Formula; Symmetry; Method; Remark; Formation energy [eV per atom]; experiment
ScCuCdAl; F-43m; PBEsol; -; -0.2; -
ScAlAs2; P4/mmm; PBEsol; -; -0.7; -
γ-TiAl; -; PBE; -; -0.4; formation enthalpy -72.7 kJ/mol, or -0.377 eV per atom
Ru2Co3Cu5; P-6m2; WC; doubtful: it includes the strain energy of another functional's geometry; 0.1; -
Li2FeNiF6; P-1; PBE+U; -; -2.7; -
Pb2CaI6; P3m1; LDA; -; -1.4; -
Pb2HfSnO6; Fm-3m; PBEsol; -; -2.0; -
VGeO4; Cmmm; MS2; doubtful: it includes the strain energy of another functional's geometry; -2.2; -
Cr2MoO9; P-3m1; AM05; -; -1.5; -
HfCoPt2Si4; Pm; PBEsol; -; -0.6; -
B20 RhGe; P213; PET-OMat-S (machine-learned potential); -; -0.5; RhGe (Pnma): formation enthalpy -113.8 kJ/mol (direct synthesis calorimetry)
PtMoSe4; P3m1; PET-OMat-S (machine-learned potential); doubtful: it includes the strain energy of another functional's geometry; -0.3; -
Re4SeTe7; P3m1; PBEsol; doubtful: it includes the strain energy of another functional's geometry; 0.2; -
Mn2AlGa2; Cmmm; PBEsol; doubtful: it includes the strain energy of another functional's geometry; 0.0; -
Fe2Au3Ni3; P-4m2; MACE-MPA-0 (machine-learned potential); -; 0.1; -
AuZn3; Pm-3m; rSCAN; -; -0.1; AuZn3 (Pm-3n): formation enthalpy -93.8 kJ/mol (298 K)